We ran optB86b-vdW on RDP (RDP) in I-42d, #122 and found that its formation energy is -1.90 eV atom⁻¹. When it is measured, the formation enthalpy is -1562.9 kJ/mol (298 K). When cadmium iron oxide spinel ferrite is calculated with PBE+U (remark: in its own antiferromagnetic order), the net magnetic moment μ is 0.00 μB/atom. We ran HSE06 hybrid DFT on pyrite-type ruthenium oxide and found that its spin moment at the Ru site is 1.07 μB. When lead difluoride in Fm-3m, #225 is calculated with OFR2, the incompressibility is 79 GPa. Experimentally, it has a bulk modulus of 61.07 GPa (fluorite, 300 K, adiabatic, from single-crystal elastic constants, ultrasonic pulse). When iridium trisilicide in P63mc, #186 is calculated with optB88-vdW, the cell volume per atom is 16.1 Å³ per atom. Experiment gives it a volume of 13.57 Å³/atom (diffraction). When B1 cerium monosulfide is calculated with r²SCAN+rVV10, the spin moment at the Ce site is 1.01 μB. In the lab, CeS (Fm-3m) shows an ordered moment of 0.57 μB (cubic, for Ce, 4.2 K). When iron thiophosphate in C2/m, #12 is calculated with PBE0, the cell volume per atom is 22.5 Å³ per atom. Experiment gives FePS3 (C2/m) a volume of 19.57 Å³/atom (diffraction). When zinc blende aluminium phosphide in F-43m, #216 is calculated with AM05, the cell volume per atom is 20.6 Å³ per atom.